Ba<sub>3</sub>PAs (Cmmm) was studied in HSE06 hybrid DFT, where its calculated largest eigenvalue gap in the neighborhood of the Fermi level equals 0.593 eV and its calculated energy gap between occupied and unoccupied states equals 0.593 eV.
the zinc oxide ZnO (Pm-3n) was studied in DD-r2SCANH, where its calculated largest eigenvalue gap in the neighborhood of the Fermi level equals 3.421 eV and its calculated energy gap between occupied and unoccupied states equals 3.421 eV. Experimentally, ZnO (phase not stated) has a band gap of 3.4 eV (Zn-excess phosphor).
Within DFT (PBEsol), cadmium incorporated on the antimony sublattice in Li2RbSbBr6 (R-3, rhombohedral) (1 in 4) is found to have a calculated largest eigenvalue gap in the neighborhood of the Fermi level of 2.986 eV and a calculated energy gap between occupied and unoccupied states of 0.000 eV.
Within r2SCAN meta-GGA, a Mo atom occupying a Mg lattice site (MoMg) in alpha-Mg<sub>2</sub>C<sub>3</sub> (1 out of 16) is found to have a calculated largest eigenvalue gap in the neighborhood of the Fermi level of 0.490 eV and a calculated energy gap between occupied and unoccupied states of 0.490 eV.
A Zn atom occupying a Ga lattice site (ZnGa) (site 3 of 5) in indium gallium aluminum phosphide InGa<sub>5</sub>AlP<sub>7</sub> (Imm2) (1 out of 10) was studied in DFT-LDA, where its calculated largest eigenvalue gap in the neighborhood of the Fermi level equals 1.078 eV and its calculated energy gap between occupied and unoccupied states equals 0.000 eV.
Within DSH, the cesium lanthanum lead fluoride CsLaPbF<sub>6</sub> (P3) is found to have a calculated largest eigenvalue gap in the neighborhood of the Fermi level of 8.686 eV and a calculated energy gap between occupied and unoccupied states of 8.686 eV.
Within r2SCAN+rVV10, a neutral vacancy on the N sublattice (VN) (site 1 of 4) in Al<sub>2</sub>B<sub>5</sub>N<sub>7</sub> (Cm) (70-site supercell) is found to have a calculated largest eigenvalue gap in the neighborhood of the Fermi level of 1.571 eV and a calculated energy gap between occupied and unoccupied states of 0.334 eV.
A neutral Te self-interstitial (Te<sub>i</sub>) in Cd<sub>2</sub>Zn<sub>4</sub>SeTe<sub>5</sub> (P3m1) (36-site supercell) was studied in r2SCAN meta-GGA, where its calculated largest eigenvalue gap in the neighborhood of the Fermi level equals 0.754 eV and its calculated energy gap between occupied and unoccupied states equals 0.754 eV.
A Se atom occupying a P lattice site (SeP) (next to 2 Al and 2 B) in ordered Ga<sub>0.5</sub>Al<sub>1.5</sub>BP<sub>3</sub> (C2) (1 out of 18) was studied in HSE06 hybrid DFT, where its calculated largest eigenvalue gap in the neighborhood of the Fermi level equals 1.228 eV and its calculated energy gap between occupied and unoccupied states equals 0.000 eV.
Within r2SCAN meta-GGA, ordered In<sub>0.25</sub>Al<sub>0.75</sub>N (Pm) is found to have a calculated largest eigenvalue gap in the neighborhood of the Fermi level of 2.678 eV and a calculated energy gap between occupied and unoccupied states of 2.678 eV.
A Pt atom occupying a Ti lattice site (PtTi) in tetragonal SrTiO<sub>3</sub> (1 out of 8) was studied in DFT (PBEsol), where its calculated largest eigenvalue gap in the neighborhood of the Fermi level equals 1.752 eV and its calculated energy gap between occupied and unoccupied states equals 1.752 eV. In experiments on undoped SrTiO3 (perovskite, I4/mcm), the band gap is 3.26 eV (single crystal, 3 K, optical absorption).
Within DFT-LDA, a neutral vacancy on the N sublattice (VN) (site 4 of 4) in ordered Si<sub>0.5</sub>Ge<sub>1.5</sub>N<sub>2</sub>O (P1) (30-site supercell) is found to have a calculated largest eigenvalue gap in the neighborhood of the Fermi level of 1.552 eV and a calculated energy gap between occupied and unoccupied states of 0.211 eV.
Within DD-RSH-CAM, a Sc atom occupying a La lattice site (ScLa) in LaSb<sub>5</sub>O<sub>12</sub> (R-3m) (1 out of 4) is found to have a calculated largest eigenvalue gap in the neighborhood of the Fermi level of 5.505 eV and a calculated energy gap between occupied and unoccupied states of 5.505 eV.
La substituting for Ba in Ba2OsHO6 (Cm) (1 in 10) was studied in HSE06 hybrid DFT (remark: not the ground state; doubtful), where its calculated largest eigenvalue gap in the neighborhood of the Fermi level equals 1.075 eV.
Within HSE12s, Ga5AlAs2Sb4 (Cm) is found to have a calculated largest eigenvalue gap in the neighborhood of the Fermi level of 0.550 eV and a calculated energy gap between occupied and unoccupied states of 0.550 eV.
Within AK13, a neutral vacancy on the Se sublattice (VSe) (site 3 of 3) in ordered Cd<sub>0.75</sub>Zn<sub>0.25</sub>S<sub>0.25</sub>Se<sub>0.75</sub> (Pm) (32-site supercell) is found to have a calculated largest eigenvalue gap in the neighborhood of the Fermi level of 2.512 eV and a calculated energy gap between occupied and unoccupied states of 2.512 eV.
Within HSE06+D3(BJ), a neutral vacancy on the S sublattice (VS) (site 4 of 5) in hafnium tin sulfide Hf<sub>2</sub>Sn<sub>3</sub>S<sub>10</sub> (P-3m1) (45-site supercell) is found to have a calculated largest eigenvalue gap in the neighborhood of the Fermi level of 1.349 eV and a calculated energy gap between occupied and unoccupied states of 1.349 eV.
Within sX-LDA, ordered Cd<sub>0.5</sub>Hg<sub>0.5</sub>S<sub>0.5</sub>Se<sub>0.5</sub> (P3m1) is found to have a calculated largest eigenvalue gap in the neighborhood of the Fermi level of 0.341 eV and a calculated energy gap between occupied and unoccupied states of 0.341 eV.
A Ga atom occupying a Sb lattice site (GaSb) (next to 6 Se) in Sb<sub>2</sub>Se<sub>2</sub>Te (R3m) (1 out of 14) was studied in r2SCAN0, where its calculated largest eigenvalue gap in the neighborhood of the Fermi level equals 1.460 eV and its calculated energy gap between occupied and unoccupied states equals 1.460 eV.
A N atom occupying an O lattice site (NO) (site 5 of 7) in BaH<sub>2</sub>SiP<sub>4</sub>O<sub>14</sub> (P-1) (N doping level: 7.14%) was studied in HSE06 hybrid DFT, where its calculated largest eigenvalue gap in the neighborhood of the Fermi level equals 3.974 eV, its calculated energy gap between occupied and unoccupied states equals 3.864 eV and its total spin moment m<sub>s</sub> of the cell equals 1 μ_B.
Within r2SCAN+D3(BJ), N substituting for S (site 2 of 2) in SeS (P212121) (1 in 16) is found to have a calculated largest eigenvalue gap in the neighborhood of the Fermi level of 0.652 eV and a calculated energy gap between occupied and unoccupied states of 0.652 eV.
Within AM05, an I atom occupying a Te lattice site (ITe) in Ca<sub>4</sub>BiTe<sub>2</sub>Br (I4/mmm) (1 out of 10) is found to have a calculated largest eigenvalue gap in the neighborhood of the Fermi level of 1.112 eV and a calculated energy gap between occupied and unoccupied states of 0.000 eV.
A Br atom occupying an I lattice site (BrI) (2-fold site) in potassium yttrium indium iodide KYIn<sub>2</sub>I<sub>6</sub> (R3) (1 out of 18) was studied in DFT (PBEsol), where its calculated largest eigenvalue gap in the neighborhood of the Fermi level equals 2.191 eV and its calculated energy gap between occupied and unoccupied states equals 2.191 eV.
Bi substituting for Mg in Mg3HgS4 (P-43m) (1 in 12) was studied in r2SCAN meta-GGA, where its calculated largest eigenvalue gap in the neighborhood of the Fermi level equals 1.869 eV and its calculated energy gap between occupied and unoccupied states equals 0.000 eV.
Within DD-r2SCANH, In substituting for Bi in tetragonal zircon BiVO4 (I41/amd) (1 in 8) is found to have a calculated largest eigenvalue gap in the neighborhood of the Fermi level of 4.349 eV and a calculated energy gap between occupied and unoccupied states of 4.349 eV.
CdZn2STe2 (C222) was studied in HSE06 hybrid DFT, where its calculated largest eigenvalue gap in the neighborhood of the Fermi level equals 0.641 eV and its calculated energy gap between occupied and unoccupied states equals 0.641 eV.
Within evGW0@r2SCAN, ordered Rb<sub>0.5</sub>Li<sub>0.5</sub>Cl (P4/nmm) is found to have a calculated largest eigenvalue gap in the neighborhood of the Fermi level of 7.996 eV and a calculated energy gap between occupied and unoccupied states of 7.996 eV.
Within DD-r2SCANH, the yttrium indium vanadium oxide YInV<sub>2</sub>O<sub>8</sub> (I-4m2) is found to have a calculated largest eigenvalue gap in the neighborhood of the Fermi level of 5.158 eV and a calculated energy gap between occupied and unoccupied states of 5.158 eV.
A S atom occupying an O lattice site (SO) (next to 3 Li and 3 Nb) in cation-ordered rock-salt Li<sub>3</sub>NbO<sub>4</sub> (1 out of 16) was studied in MS2, where its calculated largest eigenvalue gap in the neighborhood of the Fermi level equals 3.552 eV and its calculated energy gap between occupied and unoccupied states equals 3.552 eV.
Within BLYP, the lead cobalt fluoride PbCo<sub>2</sub>F<sub>6</sub> (P-31m) (remark: doubtful) is found to have a calculated largest eigenvalue gap in the neighborhood of the Fermi level of 0.878 eV.
A neutral vacancy on the O sublattice (VO) (site 4 of 8) in ordered Cd<sub>2</sub>Sn<sub>2.5</sub>Ge<sub>0.5</sub>O<sub>8</sub> (P-1) (52-site supercell) was studied in r2SCAN meta-GGA (remark: doubtful: the cell isn't fully relaxed), where its calculated largest eigenvalue gap in the neighborhood of the Fermi level equals 1.300 eV and its calculated energy gap between occupied and unoccupied states equals 1.300 eV.
the barium manganese telluride Ba<sub>2</sub>MnTe<sub>3</sub> (Pnma) was studied in r2SCAN meta-GGA (remark: not the ground state), where its calculated largest eigenvalue gap in the neighborhood of the Fermi level equals 1.399 eV and its calculated energy gap between occupied and unoccupied states equals 1.399 eV.